PBE run on AlZnCuMn [P4mm, no. 99], at p = 4 GPa finished: net moment = 0.60 μB per atom
RPBE run on trirutile-type MoLi2F6 finished: net moment = 0.22 μB per atom
r²SCAN run on Ni3Co3Fe2 [P-4m2, no. 115] finished: net moment = 1.64 μB per atom
PBEsol run on TaFeO2Se2 [P2/m, no. 10], uniaxial strain ε = -0.75% along [001] finished: net moment = 0.00 μB per atom
PBEsol run on MnS [Cmc21], on the lattice of MnSe finished: net moment = 0.00 μB per atom
PBE+U run on MnCa3Ge2O8 [C2/c, no. 15] finished: net moment = 0.36 μB per atom
PBEsol run on Ga2NiS2Se2 [C2, no. 5] finished: net moment = 0.27 μB per atom
PBEsol run on MnFeSSe [R3m, no. 160], +2.4% biaxial strain parallel to (10-10), zero out-of-plane strain finished: net moment = 1.26 μB per atom
r²SCAN run on NiAs-type CrTe [P63/mmc], +2.4% biaxial strain in the (11-20) plane finished: net moment = 2.00 μB per atom [experiment: unstrained CrTe (P63/mmc): saturation moment per atom = 1.065 μB (10 K, magnetisation against field)]
PBE run on Au2MnBa [P4/mmm, no. 123], ε_biax = +1% in the (110) plane finished: net moment = 1.05 μB per atom
PBE run on Cr4CN3 [Pmmm, no. 47] finished: net moment = 0.85 μB per atom
LDA run on FeNaO2 [R-3m, no. 166], uniaxial strain ε = +0.8% along [0001] finished: net moment = 0.25 μB per atom
LAK run on B2 AlCo, keeping the CoFe lattice finished: net moment = 0.06 μB per atom
r²SCAN run on VNbO4 [P-4m2], at 4 GPa finished: net moment = 0.33 μB per atom
PBE run on VBiCs4Cl12 [R-3m, no. 166] finished: net moment = 0.00 μB per atom
BLYP run on Co2GeSi [P4/mmm, no. 123], at p = 8 GPa finished: net moment = 0.21 μB per atom